Computed values

hexagonal indium nitride
functional: PBEsol
elastic tensor component C44: 47.57 GPa
Voigt-Reuss-Hill Poisson ratio ν_VRH: 0.326
hardness (Vickers, empirical estimate): 8.072 GPa
speed of sound (longitudinal, polycrystalline): 5.464 km/s
v_t (polycrystal): 2.774 km/s
Debye temperature (elastic): 372.1 K
experiment: nanoindentation hardness 8.8 GPa (295 K, nanoindentation on the basal faces), Debye temperature 660 K (298 K); InN (P63mc): C44 55 GPa (film, grazing-incidence inelastic x-ray scattering)

Ga1 O6 Sb1 Sr2 (No. 124)
functional: MACE-MPA-0 (machine-learned potential)
average volume per atom: 12.8 Å3/atom